PBE+D3 run on triclinic ordered Sb2Se1.5Te1.5 [P-1, No. 2] (remark: doubtful: it includes the strain energy of another functional's geometry) finished: enthalpy of formation = -0.18 eV/atom
DFT-PBEsol run on trigonal ScTiAl2O6 (scandium titanium aluminum oxide) [P-3m1, No. 164], with the lattice vectors of ScYAl2O6 finished: electronic DOS in a window of about ±0.2 eV centered on the Fermi energy = 0.296 states/eV per atom, spin polarization near the Fermi level = 100 %, largest on-site spin moment = 0.863 μB
PET-OMat-S (machine-learned potential) run on cubic Ti2NbPt intermetallic [Fm-3m, No. 225] finished: longitudinal acoustic velocity (polycrystalline average) = 5.029 km s⁻¹, aggregate shear-wave velocity V_S = 2.515 km s⁻¹, θ_D from elastic constants = 332.5 K
PET-OMat-S (machine-learned potential) run on hexagonal HfZr5N6 (hafnium zirconium nitride) [P-6m2, No. 187], under biaxial strain of +2% in the (10-10) plane, other dimensions fixed finished: total energy per atom referenced to zero strain = 16.21 meV atom⁻¹, mean biaxial stress (tension positive) = 10.38 GPa
GLLB-SC run on HfZrO4 [Cmmm], +3% uniaxial strain along [100] finished: theoretical energy band gap = 6.47 eV
GFN1-xTB (tight binding) run on germanium (Ge) finished: volume = 24.4 Å^3/atom [measured: volume 22.63 Å³/atom (diffraction)]
PET-MAD-S 1.6+D3(BJ) (machine-learned potential) run on zinc-blende InAs [F-43m], +1% uniaxial strain along [111] (remark: without LO-TO splitting) finished: maximum zone-center phonon frequency (no LO-TO splitting) = 210 cm^-1 [measured: unstrained InAs (F-43m): highest zone-centre phonon 221.8 cm⁻¹ (polycrystal, 295 K, micro-Raman)]
WC run on rhombohedral InAlNSb [R3m, No. 160], sheared by +3% between the [0001] and [1-100] axes (remark: doubtful) finished: avg. Fermi velocity v_F = 3.959 10⁵ m/s